DFT (r2SCAN) run on Ti2MoPd in P4/mmm finished: mean atomic volume = 16 Å³ per atom
PET-OMat-S (machine-learned potential) run on SrMgAg2In2 intermetallic in P-3m1 finished: bulk elastic modulus = 41 GPa
DFT (PBEsol) run on wurtzite-stannite HgCu2GeS4 in Pmn21, at 4 GPa finished: mean atomic volume = 19 Å³ per atom; vs lab value: HgCu2GeS4 (I-42m) at ambient pressure: volume 19.84 Å³/atom (diffraction)
PBEsol+DMFT run on molybdenum zirconium titanium oxide MoZrTi2O8 in P422, at 3 GPa finished: largest long-lived d-shell local moment in the paramagnetic state = 1.798 Bohr magnetons, maximum equal-time d-shell moment = 2.152 Bohr magnetons
SOGGA run on titanium platinum sulfide TiPtS4 in P2/m (remark: doubtful) finished: electron band mass = 0.47 mₑ
GAM run on scandium aluminum oxide ScAlO3 in P21/m finished: lowest ω_opt(Γ) (< 0 if imaginary) = 124.1 1/cm, one-third of the trace of the high-frequency dielectric tensor = 3.492, polarization-averaged long-wavelength refractive index = 1.869
SevenNet-l3i5 (machine-learned potential) run on MnCo7 intermetallic in P4/mmm finished: Voigt–Reuss–Hill shear modulus = 89.30 GPa, Young's modulus E in the Hill approximation = 224.5 GPa, Γ-point frequency of the computational cell's topmost phonon branch = 305.9 1/cm, ν (Hill average) = 0.257, polycrystalline P-wave velocity = 5.404 km/s, polycrystalline transverse sound velocity = 3.091 km/s
MACE-MPA-0 (machine-learned potential) run on barium lanthanum oxide Ba2La2O5 in P4/mmm (remark: doubtful: the cell is unstable against strain in DFT) finished: elastic tensor component C11 = 96.42 GPa, elastic tensor component C12 = 129.5 GPa, elastic tensor component C13 = 59.12 GPa, elastic tensor component C33 = 84.78 GPa, elastic tensor component C44 = 16.93 GPa
MACE-MPA-0 (machine-learned potential) run on Cu2Ir in Cmcm finished: lowest ω_opt(Γ) (< 0 if imaginary) = 57.58 1/cm
hybrid DFT (HSE06) run on CuK2C2O6 in Fdd2, at 6 GPa (remark: doubtful: the result may have an error that comes from the set-up or the analysis) finished: direction-averaged hole mass mh (harmonic mean) = 3.859 mₑ
HSE06+D3 run on C13H12N2O2 in P-1, +2.4% biaxial strain in the (001) plane finished: calculated direct gap Eg,dir = 3.735 eV, direction-averaged hole mass mh (harmonic mean) = 4.878 mₑ, strain-induced change in total energy = -0.186 meV atom⁻¹, mean in-plane normal stress in the tension-positive convention = 0.254 GPa
PET-OMat-S (machine-learned potential) run on vanadium iron sulfide VFe5S8 in Pm, at 20 GPa finished: mean atomic volume = 13 Å³ per atom
v2-sregTM run on PtRhNiAl3 intermetallic in P4mm, +1.2% uniaxial strain along [110] finished: density of states within about 0.2 eV of the Fermi energy = 0.393 states/eV per atom
DFT-LDA run on nickel magnesium arsenide Ni5MgAs in P4/mmm (remark: doubtful: it includes the strain energy of another functional's geometry) finished: E_f = -0.2 eV/atom
DFT (r2SCAN) run on ruthenium titanium niobium nitride RuTi2NbN4 in R3m finished: mean atomic volume = 10 Å³ per atom
DFT (PBEsol) run on copper bismuth oxide CuBiO2 in Pma2 finished: mean atomic volume = 16 Å³ per atom
PET-OMat-S (machine-learned potential) run on nickel aluminum silicide Ni3AlSi2 in P4/mmm, at 2.5 GPa finished: mean atomic volume = 11 Å³ per atom
DFT (PBEsol) run on VSn intermetallic in P213 finished: mean atomic volume = 17 Å³ per atom
HSE06+D3 run on alpha-CO, -3.6% uniaxial strain along [001] (remark: doubtful: two programs disagree under rev-vdW-DF2) finished: shortest center-to-vertex distance in the O coordination polyhedron = 1.131 Å, longest O bond length in the first coordination shell = 1.131 Å, average transverse strain = 1.813 %
DFT (r2SCAN) run on In8AlGaP6Sb4 in C2, +1.5% shear strain between [100] and [010] finished: strain-induced change in total energy = 0.751 meV atom⁻¹, shear component of the stress tensor = 0.571 GPa
vdW-DF-cx run on Li2PtIn intermetallic in F-43m finished: mean atomic volume = 16 Å³ per atom
rev-vdW-DF2 run on Al3InP3Sb in Pmm2 finished: electron band mass = 0.20 mₑ
PET-OMAD-S+D3(BJ) (machine-learned potential) run on ordered AlP0.25As0.75 in Amm2 finished: mean atomic volume = 22 Å³ per atom
r2SCAN+rVV10 run on W2Re2S5Te3 in P3m1 finished: density of states within about 0.4 eV of the Fermi energy = 0.347 states/eV per atom
DFT-LDA run on HgCuLiSiS4 in I-4 finished: bulk elastic modulus = 72 GPa
DFT-LDA run on CTe2 in Pbcn, +1.6% biaxial strain in the (001) plane (remark: doubtful) finished: direction-averaged hole mass mh (harmonic mean) = 0.528 mₑ
PBEsol+DMFT run on Pd6Te5S in R32 finished: largest long-lived d-shell local moment in the paramagnetic state = 0.036 Bohr magnetons, maximum equal-time d-shell moment = 0.768 Bohr magnetons, mass enhancement m*/m = 1.037
hybrid DFT (HSE06) run on Zr2RuCo in R-3m (remark: not the ground state) finished: magnetic moment per atom = 0.0 Bohr magnetons per atom
DFT (PBEsol) run on yttrium scandium thallium selenide YScTl2Se4 in P2/m finished: mean atomic volume = 26 Å³ per atom
PET-MAD-S 1.6 (machine-learned potential) run on Mo3AsP2 in R32, R32 order with 42% unlike pairs finished: E_f = -0.5 eV/atom
Stillinger-Weber (force field) run on Cd7Se6Te in R3m finished: elastic tensor component C44 = 26.75 GPa, ν (Hill average) = 0.265, polycrystalline P-wave velocity = 3.926 km/s, polycrystalline transverse sound velocity = 2.221 km/s, ΘD (elastic) = 240.8 K
r2SCAN+SOC run on CrFe3 intermetallic in P63/mmc (remark: doubtful) finished: magnetic moment per atom = 1.0 Bohr magnetons per atom